Computed values

formula & space group & system & theory & remark & calculated band-gap energy [eV] & measured \\
\hline
ordered GeZr0.5Hf0.5O3 & P4/mmm, tetragonal & - & HSE06@PBE & - & 2.69 & - \\
ordered GaSb0.5As0.5 & P3m1, trigonal & ordered P3m1 structure with 12% unlike-atom pairs & HSE06 hybrid DFT & doubtful: the step to a band edge, which was taken from another method's bands, may not hold here & 0.00 & GaSb0.5As0.5 (alloy, F-43m): band gap = 0.81 eV \\
InGaAl2O6 & Cm & +3% biaxial strain in the (100) plane & HSE06@PBE & - & 4.31 & - \\
ordered W0.5Mo0.5SSe & P-6m2, hexagonal & - & HSE06@PBE & - & 1.10 & W0.5Mo0.5SSe (alloy, P63/mmc): optical gap = 1.74 eV (nanostructure, UV-Vis absorbance) \\
K2Al2SSe3 & P3m1 & on the lattice of Tl2Al2SSe3 & vdW-DF2 & - & 0.00 & - \\
Ge2Ga2O5 & P-3m1, trigonal & at a pressure of 1.5 GPa & DFT-LDA & - & 0.65 & - \\
strontium disilicide & P-3m1, trigonal & keeping the CaSi2 lattice & revPBE & - & 0.00 & unstrained SrSi2 (SrSi2 type, P4332): band gap = 0.04 eV (thermal gap from carrier density at 180-300 K, Hall carrier density) \\
SnWO5 & Pm & -2.4% uniaxial strain along [100] & DFT (PBE) & - & 0.19 & - \\
titanium(IV) oxide-II & - & - & LAK & - & 3.24 & TiO2 (Pbcn): band gap = 3.18 eV (powder, nanostructure, valence-loss EELS and UV-VIS diffuse reflectance) \\
MgHgZnS3 & P3m1, trigonal & - & DFT (PBE) & - & 1.02 & - \\
TiZr2S6 & - & sheet, -2.4% uniaxial strain in its plane, at right angles to a shortest lattice vector & HSE03 & - & 0.99 & - \\
SrTiO3 & Amm2 & - & GW (G₀W₀@PBE) & - & 3.42 & SrTiO3 (perovskite): band gap = 3.2 eV (indirect, approximate) \\